Simulation summary

With HSE06 hybrid DFT, we obtain for PtGeSeTe (space group P4/mmm) a calculated band gap of 0.00 eV. Calculations on Ba2NbSnO6 (space group I4/m) with r2SCAN meta-GGA yield a calculated band gap of 0.00 eV. With MS2, we obtain for HfTa2NbC4 (space group P2/m) (+4.5% shear strain between [010] and [001]) a calculated band gap of 0.00 eV. Calculations on InB3P4 (space group P-43m) with HSEsol yield a calculated band gap of 0.50 eV. With DFT (PBE), we obtain for akimotoite (MgSiO3) (space group R-3) a calculated band gap of 5.81 eV. When MgSiO3 (enstatite, Pbca) is measured, the band gap is 8.8 eV (300 K, normal-incidence specular reflectance). With revPBE, we obtain for AgCu2Ti (space group F-43m) a calculated band gap of 0.00 eV. With HSE06@PBE, we obtain for In5AlP6 (space group P-4m2) a calculated band gap of 1.43 eV. Calculations on AlTaO4 (space group P-4m2) with HSE06 hybrid DFT yield a calculated band gap of 4.55 eV. Calculations on Bi5Sb3Te12 (space group Pm) with PBE0@PBE yield a calculated band gap of 1.58 eV. With revTPSS, we obtain for chromium vanadate (space group I41md) (+2.25% shear strain between [100] and [001]) a calculated band gap of 0.00 eV. In the lab, unstrained CrVO4 (phase II) shows a band gap of 2.6 eV. With DFT (PBEsol), we obtain for Cd3PSb (space group Pmm2) a calculated band gap of 0.00 eV. With optB88-vdW, we obtain for CdZn3O4 (space group R3m) (+1.5% biaxial strain in the (0001) plane) a calculated band gap of 0.27 eV. In the lab, CdZn3O4 (alloy, P63mc) shows a band gap of 2.46 eV (film, near-band-edge luminescence). Calculations on AlB7N8 (space group Pmm2) (at 1 GPa) with DFT-LDA yield a calculated band gap of 1.90 eV. With PBE+D3, we obtain for NaSb (space group P4/mmm) a calculated band gap of 0.00 eV. In the lab, NaSb (P21/c) shows a band gap of 0.82 eV. With GW (G0W0 from PBE), we obtain for zirconium dioxide (space group P42/nmc) (+3.6% uniaxial strain along [110]) a calculated band gap of 5.13 eV. Experiment gives unstrained ZrO2 (tetragonal, P42/nmc) a band gap of 5.8 eV. Calculations on NbWSe4 (space group P-6m2) (-3.6% biaxial strain in the (0001) plane) with GFN1-xTB (tight binding) yield a calculated band gap of 0.00 eV. With HSE06@PBE, we obtain for KLaSn2O6 (space group Amm2) (-1% biaxial strain in the (010) plane) a calculated band gap of 2.87 eV. Calculations on MgZn2S2Se (space group P3m1) (at 4 GPa) with DFT (PBEsol) yield a calculated band gap of 1.79 eV. With AM05, we obtain for MnFeCo3Pd3 (space group P4mm) a calculated band gap of 0.00 eV. Calculations on Au4PbP10 (space group R3m) with HSEsol (remark: doubtful: the step to a band edge, which was taken from another method's bands, may not hold here) yield a calculated band gap of 0.52 eV. With HSE06@PBE, we obtain for a sheet of BiSbSe2Te (+1.5% biaxial strain in its plane) a calculated band gap of 1.26 eV. With AM05, we obtain for NbOSe (space group Cmmm) a calculated band gap of 0.00 eV. Calculations on NbBiCl (space group P3m1) with optB88-vdW yield a calculated band gap of 0.00 eV. With DFT (PBE), we obtain for Lu4PdGe8 (space group Pmm2) (at 2.5 GPa) a calculated band gap of 0.00 eV.